monoclinic CoIr3 (space group No. 12), 120° spiral magnetic order
functional: vdW-DF2
magnetic moment: 0.00 μB per atom

cubic Be3MgSe4 (space group No. 215), +3% (001) biaxial strain
functional: rSCAN
CBM effective mass: 0.44 mₑ

YB (space group Cmcm)
functional: HISS
volume: 18.4 Å3/atom

trigonal SSe5Te4Ti5 (space group No. 156)
functional: r²SCAN+D3(BJ)
near-Fermi-level density of states (DOS, window half-width ≈ 0.4 eV): 0.434 states/eV per atom

HgAsN (space group P3m1)
functional: PET-OMat-S (machine-learned potential)
remark: doubtful: it relaxed to a cell whose proportions differ from the given one's by over 8%
volume: 20.6 Å3/atom

trigonal MgPb5Se3Te3 (space group No. 156), -3% (11-20) biaxial strain
functional: DFT-PBEsol
total energy per atom referenced to zero strain: 15.48 meV per atom
mean in-plane stress σ∥ (positive = tensile): -2.905 GPa

tetragonal Cl5Na2Tl (space group No. 107)
functional: PET-OMAD-S (machine-learned potential)
formation energy from the elements: -1.21 eV/atom

tetragonal Pd4V5W3 (space group No. 107), ordering with I4mm symmetry, 67% of pairs unlike
functional: PET-OMat-S (machine-learned potential)
formation energy from the elements: -0.07 eV/atom

rhombohedral Sb2Se2Te (space group No. 166)
functional: optB88-vdW
volume: 29.5 Å3/atom
experiment: Sb2Se2Te (R3m): volume = 28.79 Å³/atom (diffraction)

Zn6Te5Se (space group C2/m)
functional: DFT (LDA)
formation energy from the elements: -0.20 eV/atom

triclinic Cs2H2SSe (space group No. 1)
functional: DFT (r2SCAN)
remark: doubtful: this method may have relaxed the cell to another structure than the given one
computed energy gap: 3.38 eV

rhombohedral B2BaGa2S7 (space group No. 155)
functional: DFT-PBEsol
computed minimum vertical band gap: 1.800 eV

orthorhombic MoNbTaW (space group No. 65)
functional: DFT-PBEsol
volume: 16.4 Å3/atom

hexagonal AsBaCaH (space group No. 186), lattice parameters set to BaCaPH values
functional: DFT (r2SCAN)
computed minimum vertical band gap: 2.024 eV

orthorhombic AgBaLaS3 (space group No. 63)
functional: DFT-PBEsol
compression modulus: 50 GPa

tetragonal Al2LuO6Y (space group No. 123)
functional: r²SCAN0
computed energy gap: 5.65 eV

tetragonal Nb5V2 (space group No. 139), -3.6% (001) biaxial strain
functional: SevenNet-l3i5 (machine-learned potential)
total energy per atom referenced to zero strain: 18.56 meV per atom
mean in-plane stress σ∥ (positive = tensile): -4.261 GPa

hexagonal Cd2GeNa2Sn (space group No. 187)
functional: SevenNet-l3i5 (machine-learned potential)
compression modulus: 33 GPa

NaBiSn2O6 (space group Cmm2)
functional: BLYP
remark: doubtful
hole conductivity effective mass (directional harmonic mean): 1.775 mₑ

cubic P4Sn3 (space group No. 215), +0.8% (111) biaxial strain
functional: DFT-PBEsol
volume: 24.5 Å3/atom

rh-indium(III) oxide, under +4.5% shear between [1-100] and [11-20]
functional: DD-RSH-CAM
computed minimum vertical band gap: 3.520 eV
experiment: unstrained In2O3 (cubic, Ia-3): band gap = 2.8 eV

trigonal Nb2Re2S5Te3 (space group No. 156), -2% (0001) biaxial strain
functional: r²SCAN+D3(BJ)
near-Fermi-level density of states (DOS, window half-width ≈ 0.4 eV): 0.685 states/eV per atom
total energy per atom referenced to zero strain: 6.730 meV per atom
mean in-plane stress σ∥ (positive = tensile): -2.572 GPa

NbMo2O8 (space group P-3m1), on the lattice of CrMo2O8
functional: rev-vdW-DF2
near-Fermi-level density of states (DOS, window half-width ≈ 0.4 eV): 0.270 states/eV per atom

HgF (space group I4/mmm)
functional: GW (G₀W₀@HSE06)
computed energy gap: 3.84 eV